{"compound": "AsSCl", "space_group": "P2₁/m", "method": "r²SCAN+D3(BJ)", "lattice parameter a [Å]": 5.978, "unit-cell parameter b [Å]": 3.641, "lattice parameter c [Å]": 6.452, "mass density [g/cm3]": 3.369, "average nearest-neighbour interatomic distance [Å]": 2.414, "mean S–neighbor distance (3 nearest neighbors) [Å]": 2.435}
{"compound": "Ir₂PtCu₂Al₃", "space_group": "Cmm2", "method": "PBEsol", "remark": "without LO-TO splitting", "maximum zone-center phonon frequency (no LO-TO splitting) [cm⁻¹]": 403}
{"compound": "Cu₆SnSb", "space_group": "Fm3̄m", "method": "r2SCAN", "EPC constant λ": 0.337, "electron MFP at room temperature [nm]": 12.56}
{"compound": "In2AlGaP2Sb2", "space_group": "Cm", "system": "-2.4% biaxial strain in the (010) plane, other dimensions held", "method": "revTPSS", "computed VBM–CBM gap [eV]": 0.73}
{"compound": "SrPbHf₂O₆", "space_group": "Imm2", "system": "+1% uniaxial deformation along [001]", "method": "optB86b-vdW", "computed Eg^dir [eV]": 3.677}
{"compound": "magnesium indium telluride (MgIn₂Te₄)", "space_group": "I4/m", "method": "r2SCAN", "lowest zone-center optical phonon frequency (negative if imaginary) [cm⁻¹]": 47.35}
{"compound": "BaGa4Al3", "space_group": "P4/mmm", "method": "HSE06", "volume per atom [Å³ per atom]": 21.7}
{"compound": "CaPd₂PSi", "space_group": "I4mm", "method": "r2SCAN", "electron-phonon resistivity at 300 K [uOhm cm]": 25.0}
{"compound": "V₆WSi", "space_group": "Pm3̄", "method": "PET-OMat-S (machine-learned potential)", "bulk elastic modulus [GPa]": 203}
{"compound": "TiPtAl2", "space_group": "Fm-3m", "method": "EAM (force field)", "remark": "without LO-TO splitting", "maximum zone-center phonon frequency (no LO-TO splitting) [cm⁻¹]": 245}
{"compound": "ordered MgTe₀.₅Se₀.₅", "space_group": "P4/mmm", "system": "periodic 1/1 multilayer", "method": "PET-OMAD-S+D3(BJ) (machine-learned potential)", "bulk elastic modulus [GPa]": 61}
{"compound": "WVS₃Se", "space_group": "P3m1", "system": "+1.5% (0001) biaxial strain, out-of-plane dimension fixed", "method": "LDA", "density of states N(E) averaged over approximately EF ± 0.2 eV [states/eV per atom]": 0.406, "spin polarization P close to the Fermi level [%]": -41.51, "largest atomic spin magnetic moment [μ_B]": 0.563}
{"compound": "NbRuSi", "space_group": "P6̄m2", "system": "lattice parameters set to NbRuGe values", "method": "PET-OMAD-S (machine-learned potential)", "remark": "without LO-TO splitting", "maximum zone-center phonon frequency (no LO-TO splitting) [cm⁻¹]": 327}
{"compound": "CdCuO2", "space_group": "I-42d", "method": "r2SCAN", "volume per atom [Å³ per atom]": 13.6}
{"compound": "cubic monocalcium silicate perovskite", "space_group": "Pm3̄m", "system": "+2% uniaxial deformation along [001]", "method": "LDA", "remark": "without LO-TO splitting", "maximum zone-center phonon frequency (no LO-TO splitting) [cm⁻¹]": 780}
{"compound": "carbon bisulfide (CS₂)", "space_group": "Cmce", "method": "HSE06+D3", "lattice parameter a [Å]": 6.619, "unit-cell parameter b [Å]": 5.604, "lattice parameter c [Å]": 9.554, "mass density [g/cm3]": 1.427, "average nearest-neighbour interatomic distance [Å]": 1.542, "minimum first-shell distance around C [Å]": 1.542, "expt.": "a = 6.344, b = 5.524, c = 8.997 Å (single crystal, 143 K, single-crystal X-ray diffraction, on the paper's own axes), density 1.554 g/cm³"}